DFT results

## GaAgTe₂O₈ (C2/m)
LDA results
remark: doubtful: it includes the strain energy of another functional's geometry
energy of formation: -1.1 eV/atom

## GaIn₄NAs₄ (I4̄)
r2SCAN results
calculated band gap: 0.0 eV

## γ-InSe (R3m), under 6 GPa
rev-vdW-DF2 results
lowest optical phonon at the zone centre (negative if imaginary): 41.69 cm⁻¹
mean lattice thermal conductivity at 300 K: 6.323 W/(m K)
lattice thermal conductivity across the c axis at 300 K: 6.864 W/(m K)
lattice thermal conductivity along the c axis at 300 K: 5.241 W/(m K)
mean lattice thermal conductivity at 300 K with a single isotope of each element: 6.410 W/(m K)
expt.: InSe (R3m) at ambient pressure: thermal conductivity = 8.5 W/(m K) (in the basal plane, 295 K, beam-offset time-domain thermoreflectance); InSe (γ, R3m) at ambient pressure: thermal conductivity = 0.76 W/(m K) (along c)

## Rh₃HfTi₂ (P4/mmm)
HSE06 results
energy of formation: -1.0 eV/atom

## AgYS₂ (P2/m)
PET-OMAD-S (machine-learned potential) results
bulk modulus: 58 GPa

## Al₃V₂Nb (C2/m)
PBEsol results
volume: 15 Å³/atom

## Ca2In2I3Cl3 (Cm)
HSE06 results
calculated band gap: 3.6 eV

## BiPTe₂S (P2/m)
r2SCAN+D3(BJ) results
energy of formation: -0.1 eV/atom

## W₃Ta₂Nb (Amm2)
PBEsol results
phonon-limited resistivity at 300 K: 7 μΩ cm

## ZnRu₂Y₃ (P4/mmm)
r2SCAN results
energy of formation: -0.4 eV/atom

## Ga₆ScHf₂La₃ (Cmmm)
HISS results
calculated band gap: 0.0 eV

## Cu₂Rh (P6̄2m)
PBEsol results
remark: without LO-TO splitting
top optical phonon: 251 cm-1

## PbLaNaSeTe2 (Cmcm)
TASK results
calculated smallest direct gap: 2.237 eV

## InLiS₂ (R3m)
PET-OMat-S (machine-learned potential) results
volume: 23 Å³/atom
expt.: InLiS2 (Pna21): volume = 22.43 Å³/atom (diffraction)

## monoclinic AlNbO4 (C2/m), +2% biaxial strain in the (001) plane, other dimensions held
HSE06+BSE results
binding energy of the lowest direct exciton: 1.181 eV
energy of the lowest bright exciton: 4.309 eV
refractive index at 589 nm with excitons: 2.093

## Ba6Se3TeS2 (C2/m)
LDA (VWN) results
calculated smallest direct gap: 1.744 eV